First-principles data

Calculations on Ti5WZn2 (I4/mmm, No. 139) with HSE06 yield a ΔH_f of -0.06 eV atom⁻¹. Calculations on Sb2MoO6 (Aea2, No. 41) with PBEsol (remark: doubtful) yield a CBM effective mass of 0.84 mₑ. Calculations on CsK3S2 (Ibam, No. 72) with MACE-MPA-0 (machine-learned potential) yield a polycrystalline shear modulus in the Voigt-Reuss-Hill approximation of 8.87 GPa, a Young's modulus E in the Hill approximation of 22.51 GPa, a maximum zone-centre phonon frequency ω_max of the modelled cell of 178.9 cm⁻¹, a configurational energy (P-4m2 ordering taken as zero) of -9.657 meV/atom, a Poisson's ratio (Voigt–Reuss–Hill average) of 0.268 and an isotropic aggregate V_P of 3.488 km s⁻¹. With r2SCAN+D3(BJ), we obtain for C30H12O4 (P-1, No. 2) (at 8 GPa) a cell volume per atom of 7.5 Å³/atom. Experimentally, C30H12O4 (P-1) at ambient pressure has a volume of 9.64 Å³/atom (100 K, diffraction). With PET-OMat-S (machine-learned potential), we obtain for Ta3VRh2 (Fmm2, No. 42) a polycrystalline shear modulus in the Voigt-Reuss-Hill approximation of 45.23 GPa, a Young's modulus E in the Hill approximation of 126.5 GPa, a Poisson's ratio (Voigt–Reuss–Hill average) of 0.398, an isotropic aggregate V_P of 4.484 km s⁻¹, a polycrystalline transverse sound velocity of 1.845 km s⁻¹ and a Debye temperature derived from elastic moduli of 243.4 K. Calculations on MgWCo4Ga2 (P4/mmm, No. 123) with PBEsol yield a density of electronic states g(E) within roughly 0.2 eV on either side of the Fermi level of 0.520 states/eV per atom, a spin polarisation near the Fermi level of 63.22 % and a largest local magnetic moment (spin contribution) of 0.567 μB. With TASK, we obtain for Mg6Te5Se (C2/m, No. 12) (-3.6% uniaxial strain along [010], other dimensions held) a CBM effective mass of 0.28 mₑ. With PBEsol, we obtain for Fe9Al8In4 (P1, No. 1) (+2.25% biaxial strain in the (100) plane) a magnetic moment of 0.76 Bohr magnetons per atom. Calculations on IrNi3Pt6Al2 (P3m1, No. 156) with PBEsol yield a density of electronic states g(E) within roughly 0.4 eV on either side of the Fermi level of 1.179 states/eV per atom. Calculations on MnPt4Co5 (P4/m, No. 83) with SevenNet-0 (machine-learned potential) yield a C44 of 78.59 GPa, a Poisson's ratio (Voigt–Reuss–Hill average) of 0.370, an isotropic aggregate V_P of 4.270 km s⁻¹, a polycrystalline transverse sound velocity of 1.937 km s⁻¹ and a Debye temperature derived from elastic moduli of 276.6 K. With HSE06, we obtain for NiW (Pm-3m, No. 221) (remark: doubtful: it includes the strain energy of another functional's geometry) a ΔH_f of 0.47 eV atom⁻¹. Calculations on TiNbRh6Ga4 (Cmmm, No. 65) with PET-MAD-S 1.6 (machine-learned potential) yield a minimum optical phonon frequency ω_min at the Γ point (imaginary modes negative) of 67.65 cm⁻¹. Calculations on SrAuSe2 (C2/m, No. 12) with PBEsol (remark: doubtful: the cells may differ in a second way, such as a distortion that only some of them made, so their differences needn't come from the stated change) yield a ΔH_f of -0.80 eV atom⁻¹. With LDA, we obtain for AgAuGa2O4 (C2, No. 5) a computed VBM–CBM gap of 0.56 eV. Calculations on Mo2RhNi5 (Amm2) with r2SCAN yield a ΔH_f of -0.04 eV atom⁻¹. With r2SCAN+SOC, we obtain for Ti2Sn (P6_3/mmc, No. 194) (remark: doubtful: the average over energy may be far from the value at the Fermi level itself, and can even change the other way) a density of electronic states g(E) within roughly 0.2 eV on either side of the Fermi level of 0.470 states/eV per atom. With r2SCAN, we obtain for Cu2AgSb (P4/mmm, No. 123) (remark: doubtful) a mean carrier speed at the Fermi energy of 9.970 10⁵ m/s. With PBEsol, we obtain for IrCu2Al4 (Cmmm, No. 65) (at 4.5 GPa) a cell volume per atom of 13.9 Å³/atom. With MACE-MPA-0 (machine-learned potential), we obtain for La2Pd2Ag (Cmmm, No. 65) a bulk modulus of 57 GPa. Calculations on NiAgAs (F-43m, No. 216) with HSE06 yield a ΔH_f of 0.08 eV atom⁻¹. Calculations on PtS (P42/mmc) (-1.5% biaxial strain in the (001) plane) with PET-OMAD-S (machine-learned potential) (remark: without LO-TO splitting) yield a highest optical phonon frequency at Γ of 463 cm⁻¹. Calculations on Ti4MoRh3 (P4/mmm, No. 123) with r2SCAN yield a cell volume per atom of 15.0 Å³/atom. With TM, we obtain for BaSrNiVO6 (F-43m, No. 216) a cell volume per atom of 11.7 Å³/atom. Calculations on HfIr (P4/mmm) with r2SCAN+SOC yield a density of electronic states g(E) within roughly 0.2 eV on either side of the Fermi level of 0.688 states/eV per atom. With PET-OMat-S (machine-learned potential), we obtain for CoAu2Ga2 (P3m1, No. 156) (remark: without LO-TO splitting) a highest optical phonon frequency at Γ of 218 cm⁻¹. Calculations on C6H6N4O2 (P-1) (at 6 GPa) with r2SCAN+D3(BJ) (remark: doubtful: the cell isn't fully relaxed) yield a m_h* (harmonic average over directions) of 4.183 mₑ. With HSE06, we obtain for CuMoO4 (Cmcm, No. 63) (+0.8% uniaxial strain along [100]) a cell volume per atom of 13.1 Å³/atom. Measurements on unstrained CuMoO4 (P-1) find a volume of 12.68 Å³/atom (diffraction). Calculations on NbS (P-6m2) with SCAN yield a density of electronic states g(E) within roughly 0.2 eV on either side of the Fermi level of 0.608 states/eV per atom and a mean carrier speed at the Fermi energy of 5.693 10⁵ m/s. Calculations on HfZrO4 (P-4m2, No. 115) (+1.2% biaxial strain in the (001) plane) with rev-vdW-DF2 yield a CBM effective mass of 0.85 mₑ. Calculations on Ag2Ga2SSe3 (P1, No. 1) (P1 order with 50% unlike pairs) with PET-OMat-S (machine-learned potential) yield a configurational energy (C2 ordering taken as zero) of 118.4 meV/atom. With r2SCAN, we obtain for CrCl3 (Pm-3m, No. 221) (on the lattice of MoCl3) (remark: doubtful: the gap is so narrow that the bands may be crossed or inverted) a computed VBM–CBM gap of 0.06 eV. Experiment gives unstrained CrCl3 (phase not stated) a band gap of 3.0 eV (bulk). Calculations on CoAu7Si2 (I4/mmm, No. 139) with LAK (remark: doubtful) yield a density of electronic states g(E) within roughly 0.2 eV on either side of the Fermi level of 0.329 states/eV per atom and a spin polarisation near the Fermi level of -9.23 %.